Computed values

PBE predicts that cubic SrTiO3 (space group Pm-3m, #221) (-3% biaxial strain in the (001) plane) has an energy relative to the unstrained cell of 27.19 meV/atom and a mean in-plane stress, positive in tension of -12.35 GPa.

GW (G0W0 from PBE) predicts that BaLaGaO4 (space group I4mm) has a calculated smallest direct gap of 5.043 eV.

PBEsol gives RbKZn2F6 (space group P4/mmm) an electron effective mass of 0.43 electron masses.

r²SCAN gives V4AlSe8 (space group F-43m, #216) a density of states within about 0.4 eV of the Fermi level of 0.321 states/eV per atom and a largest spin moment on one atom of 1.495 μB.

PBE predicts that NiAg2Al3 (space group P4/mmm) has a volume of 15.1 Å³ per atom.

When CuRh2Se4 (spinel, Fd-3m) at ambient pressure is measured, a = 10.263 Å. r²SCAN gives selenospinel CuRh2Se4 (at 5 GPa) a lattice constant a of 10.16 Å, a density of 7.421 g/cm³, a mean distance to the nearest neighbour of 2.374 Å, a shortest distance from Rh to its first shell of neighbours of 2.461 Å, a longest distance from Rh to its first shell of neighbours of 2.461 Å and a change in volume of -4.348 %.

In the lab, AuCu3 (Pm-3m) shows a volume of 13.08 Å³/atom (diffraction). PBE gives L12 AuCu3 a volume of 13.7 Å³ per atom.

r²SCAN predicts that PtGe3Se3Te (space group P4/mmm, #123) (-1% uniaxial strain along [110]) has an energy relative to the unstrained cell of 0.552 meV/atom and a uniaxial stress, positive in tension of -0.776 GPa.

r2SCAN+rVV10 predicts that CdI2-type HfSe2 (-1.5% biaxial strain in the (0001) plane) has a volume of 24.6 Å³ per atom.

SevenNet-l3i5 (machine-learned potential) gives ZrWAlC (space group P-3m1, #164) (P3m1 order with 17% unlike pairs) a formation energy of -0.30 eV per atom.

PBEsol gives GeSi3O8 (space group C2) (+0.5% biaxial strain in the (001) plane) a hole mass (harmonic mean over directions) of 2.283 m_e.

RPBE gives LiGaAsCl (space group I212121) (at 1.5 GPa) a volume of 23.8 Å³ per atom.

r2SCAN+D3(BJ) gives CuGaCl4 (space group P2/m) a mean distance from the Cl site to its 3 nearest neighbours of 2.444 Å.

PBEsol gives Cd3Zn3STe5 (space group Cm) (-1.5% biaxial strain in the (001) plane, other dimensions held) a hole mass (harmonic mean over directions) of 0.194 m_e and a mean in-plane stress, positive in tension of -1.769 GPa.

LDA predicts that Sc2GeHfO7 (space group Cm, #8) has an electron effective mass of 1.60 electron masses.

SevenNet-0 (machine-learned potential) gives Sr2ZrRuO6 (space group I4/m, #87) a lowest optical phonon at the zone centre (negative if imaginary) of -65.02 cm⁻¹.

PBE gives Y2PTe2S (space group P-3m1, #164) (at 4 GPa) a volume of 23.3 Å³ per atom.

PBEsol gives YLu2F9 (space group P-3m1, #164) a bulk modulus of 90 GPa.

rigid-ion Morse (force field) gives an ultrathin sheet of NiO (+2% biaxial strain in its plane) a lowest optical phonon at the zone centre (negative if imaginary) of 423.7 cm⁻¹.

GW (G0W0 from PBE) gives tetragonal SiS2 (space group I-42d) (+1.6% biaxial strain in the (001) plane, other dimensions held) a calculated smallest direct gap of 4.834 eV.

Experiment gives RuSn2 (I4/mcm) at ambient pressure a = 6.389, c = 5.693 Å (diffraction). r²SCAN gives RuSn2 (space group I4/mcm, #140) (at 10 GPa) a lattice constant a of 6.256 Å, a lattice constant c of 5.646 Å, a density of 10.18 g/cm³, a mean distance to the nearest neighbour of 2.737 Å, a shortest distance from Ru to its first shell of neighbours of 2.737 Å and a longest distance from Ru to its first shell of neighbours of 2.823 Å.

Measurements on unstrained Nb3Si (Pm-3m) find a volume of 18.79 Å³/atom (diffraction). PBE gives Nb3Si (space group I-4) (-2.25% biaxial strain in the (001) plane) a volume of 16.7 Å³ per atom.

PET-OMat-S (machine-learned potential) predicts that B2 CoFe has an energy relative to the R-3m structure of -128.8 meV/atom.

r²SCAN gives CuZnO2 (space group P3m1, #156) (on the lattice of CdZnO2) (remark: doubtful: a control may not isolate what it is meant to, or may not be quite as described) a calculated band gap of 0.00 eV.